Simulation summary

Task: estimate the HSE06 result for tetragonal W5V3 (P4/mmm, #123).
Answer: DOS near EF (about ±0.2 eV) 0.452 states/eV per atom

Q: What does BEEF-vdW give for Ta2Nb3CN4 (P-6m2)?
A: The DOS near EF (about ±0.2 eV) is 0.312 states/eV per atom.

Q: What does HSE06 give for orthorhombic Al2GaNiRh2Ti3 (Amm2, #38)?
A: The DOS near EF (about ±0.2 eV) is 0.100 states/eV per atom.

Q: What does HSE06 give for orthorhombic Ga2ScY (Amm2, #38)?
A: The DOS near EF (about ±0.2 eV) is 0.578 states/eV per atom, the mean Fermi speed is 3.439 10⁵ m/s, the Hill shear modulus is 51.14 GPa, the VRH Young's modulus is 124.9 GPa, the Poisson's ratio from the Hill-averaged bulk and shear moduli is 0.221 and the longitudinal sound speed in the polycrystalline material is 5.281 km s⁻¹.

Task: estimate the r²SCAN+SOC result for cubic Pt3Nb (Pm-3m, #221) (biaxially strained by +1% in the (001) plane).
Answer: DOS near EF (about ±0.2 eV) 1.297 states/eV per atom, mean Fermi speed 2.267 10⁵ m/s, strain energy 2.843 meV atom⁻¹ and direction-averaged in-plane stress σip (positive for tension) 2.856 GPa

Q: What does HSE06 give for La3C (R-3m)?
A: The DOS near EF (about ±0.2 eV) is 0.908 states/eV per atom and the mean Fermi speed is 2.809 10⁵ m/s.

Q: What does r2SCAN give for cubic FeRuZrSc (F-43m, #216) (biaxially strained by -2.25% in the (001) plane)?
A: The DOS near EF (about ±0.2 eV) is 0.495 states/eV per atom, the mean Fermi speed is 5.560 10⁵ m/s, the strain energy is 18.28 meV atom⁻¹ and the direction-averaged in-plane stress σip (positive for tension) is -8.317 GPa.

Q: What does LDA give for tetragonal Mn2YSi2 (I4/mmm, #139)?
A: The DOS near EF (about ±0.2 eV) is 0.542 states/eV per atom, the spin polarization around the Fermi energy is 3.69 % and the largest local magnetic moment (spin contribution) is 1.635 μ_B.
In experiments on it, the ordered moment is 2.4 μB (for Mn, 80 K, neutron powder diffraction).

Task: estimate the PBEsol result for cubic Au3PS4 (P-43m, #215).
Answer: DOS near EF (about ±0.2 eV) 0.159 states/eV per atom, Hill shear modulus 8.18 GPa, VRH Young's modulus 23.74 GPa, single-crystal elastic constant C11 90.51 GPa, single-crystal elastic constant C12 78.09 GPa and single-crystal elastic constant C44 9.83 GPa

Q: What does WC give for hexagonal SnTiScN (P6_3mc, #186)?
A: The DOS near EF (about ±0.2 eV) is 0.500 states/eV per atom.

Task: estimate the vdW-DF3-opt1 result for tetragonal RhCoBaGe2 (I-4m2, #119).
Answer: DOS near EF (about ±0.2 eV) 0.327 states/eV per atom

Q: What does WC give for tetragonal In2AuTi (P4/mmm, #123) ([001] axis strained uniaxially by -2.4%)?
A: The DOS near EF (about ±0.2 eV) is 0.536 states/eV per atom and the mean Fermi speed is 4.276 10⁵ m/s.